tetragonal Zr2VC3 (I4/mmm)
functional: PET-OMat-S (machine-learned potential)
elastic constant C44: 144.5 GPa
Poisson's ratio (Hill average): 0.210
longitudinal speed of sound in a polycrystal: 8.249 km/s
transverse speed of sound in a polycrystal: 4.997 km/s
elastic Debye temperature: 721.8 K

Ti4Mo (R-3m)
functional: HSE06
density of states within about 0.2 eV of the Fermi level: 0.608 states/eV per atom

tetragonal Zr2MoMg (P4/mmm)
functional: r²SCAN
resistivity times mean free path, ρλ (in the basal plane): 11.46 10⁻¹⁶ Ω m²
resistivity times mean free path, ρλ (along c): 15.11 10⁻¹⁶ Ω m²

Sc6Zn2Al3In (I4mm)
functional: PBEsol
formation energy: -0.45 eV/atom

trigonal InGaN2 (P3m1), at 1.5 GPa
functional: B1WC
calculated smallest direct gap: 1.503 eV
observed: In0.5Ga0.5N (alloy, wurtzite, P63mc): band gap 1.75 eV (film, 295 K, optical absorption)

tetragonal TaVPd2 (P4mm)
functional: PET-OMat-S (machine-learned potential)
volume: 15.5 Å³/atom

monoclinic Au4AgIn (C2/m)
functional: r²SCAN
lowest optical phonon at the zone centre (negative if imaginary): 40.13 cm⁻¹

MgBeZn2O4 (I-42m)
functional: QSGW
calculated smallest direct gap: 5.718 eV